DFT results

LDA gives O₂Sn in P6₃22, #182 (remark: doubtful: it includes the strain energy of another functional's geometry) an energy of formation of -1.50 eV per atom. In experiments on O2Sn (tetragonal, P42/mnm), the formation enthalpy is -580.7 kJ/mol (298 K). PBEsol predicts that HgMg₂N₂ in I4/mmm, #139 (remark: without LO-TO splitting) has a top optical phonon of 634 cm⁻¹. PBE0 predicts that Au₂CdSiTe₄ in I4̄2m, #121 has a theoretical band gap of 0.98 eV. r2SCAN gives Ga₄P₃Sb in I4̄2m, #121 a theoretical band gap of 1.25 eV. TASK predicts that GeSi₄Sn in Imm2, #44 has a hole mass (harmonic mean over directions) of 0.169 m_e. r2SCAN gives Al₃LaPt₄ in R3̄m, #166 ((112̄0) plane strained biaxially by +2.25%) (remark: without LO-TO splitting) a top optical phonon of 329 cm⁻¹. r2SCAN predicts that Rb2TeO2F4 in I4/m (-2.4% uniaxial strain along [001]) has an energy relative to the unstrained cell of 0.471 meV/atom and a uniaxial stress, positive in tension of -0.307 GPa. MEAM (force field) gives omega-Ti (-0.75% [0001] uniaxial strain) a volume of 17.7 Å³ per atom. Experimentally, unstrained Ti (P63/mmc) has a volume of 17.66 Å³/atom (diffraction). MACE-MPA-0 (machine-learned potential) gives AlInTa₂ in I4̄m2, #119 an elastic constant C11 of 158.9 GPa, an elastic constant C12 of 171.5 GPa, an elastic constant C13 of 102.8 GPa, an elastic constant C33 of 179.7 GPa and an elastic constant C44 of 61.18 GPa. HSE06 gives CdMg₄S₅ in I4̄m2, #119 a theoretical smallest direct gap of 3.743 eV and a hole mass (harmonic mean over directions) of 0.808 m_e. PET-MAD-S 1.6 (machine-learned potential) gives In2Ga2AlN5 in R3m a volume of 12.8 Å³ per atom. PBEsol gives CdHfO₃ in R3̄, #148 ((101̄0) plane strained biaxially by +1.6%) (remark: without LO-TO splitting) a top optical phonon of 631 cm⁻¹. PBEsol predicts that CNTi₈ in Fm3̄m, #225 has a volume of 14.3 Å³ per atom. BLYP predicts that AgAl₃PtRu in Amm2, #38 has a density of states within about 0.2 eV of the Fermi level of 0.503 states/eV per atom. M06-2X predicts that AsGa₄P₂Sb in P3m1, #156 has a theoretical band gap of 2.77 eV. PBEsol predicts that Br₄ClCs₂ITi in I4mm, #107 has a hole mass (harmonic mean over directions) of 0.761 m_e, a shear modulus (Hill average) of 5.87 GPa, a Young's modulus (Hill average) of 14.90 GPa, a highest zone-centre vibration of the computed cell of 317.6 cm⁻¹, an energy of mixing from Cs2TiBr4Cl2 and Cs2TiI2Br4 in the I4/mmm structure of 3.083 meV/atom and a Poisson's ratio (Hill average) of 0.269. LDA predicts that Rb2TaCl6 in Fm-3m has an energy of formation of -1.85 eV per atom. In experiments on Rb2TaCl6 (phase not stated), the formation enthalpy is -1669 kJ/mol, or -1.922 eV/atom (single crystal, 298 K). PBEsol gives CsSbTeO6 in P312 a theoretical band gap of 2.76 eV. PBEsol predicts that MgSeO4 in I-4 has a mean electron mass of 0.69 electron masses. SCAN predicts that Fe₂MnNZn in P4/mmm, #123 has a net moment of 1.62 μB per atom. LDA predicts that AlSnZr₆ in P6̄m2, #187 has a density of states within about 0.2 eV of the Fermi level of 0.660 states/eV per atom. HSE06 gives BaCdGaPd in R3m, #160 (-2% [0001] uniaxial strain) a density of states within about 0.2 eV of the Fermi level of 0.494 states/eV per atom, a mean Fermi velocity of 5.940 10⁵ m/s, an energy relative to the unstrained cell of 1.803 meV/atom and a uniaxial stress, positive in tension of -1.073 GPa. PET-OMAD-S (machine-learned potential) gives N₂SrZn₂ in P3̄m1, #164 (remark: without LO-TO splitting) a top optical phonon of 462 cm⁻¹. r2SCAN gives Au₂GeSe₂Te in Imm2, #44 a density of 7.702 g/cm³, a mean distance to the nearest neighbour of 2.497 Å, a lattice constant a of 4.347 Å, a lattice constant b of 12.33 Å, a lattice constant c of 6.049 Å and a mean distance from the Au site to its 4 nearest neighbours of 2.639 Å. PBEsol gives GaPd₂Zr in Fm3̄m, #225 a lowest optical phonon at the zone centre (negative if imaginary) of 76.24 cm⁻¹. PET-OMat-S (machine-learned potential) predicts that As₆CuPdZr₄ in I4̄2m, #121 has a bulk modulus of 112 GPa. PBEsol gives Fe2Ni in Cmmm a volume of 10.9 Å³ per atom. HSE12s predicts that As₂EuMn₂ in P3̄m1, #164 (remark: not the ground state) has a net moment of 3.40 μB per atom. r2SCAN predicts that AgGaO₅S in C2/c, #15 (fixed AgInSO₅ cell) has a mean distance to the nearest neighbour of 1.698 Å and a mean distance from the Ga site to its 2 nearest neighbours of 1.903 Å. PBEsol gives As₄CsKMg₄Rb₂ in I4mm, #107 (remark: doubtful) a static permittivity of 12.1. LDA gives Co₄NbNi in F4̄3m, #216 a density of states within about 0.2 eV of the Fermi level of 1.829 states/eV per atom, a spin polarisation near the Fermi level of -61.54 % and a largest spin moment on one atom of 0.783 μB. PBEsol predicts that BeC₄HgN₄S₄ in I4̄, #82 (remark: doubtful: two programs disagree under PBEsol) has a volume of 19.5 Å³ per atom.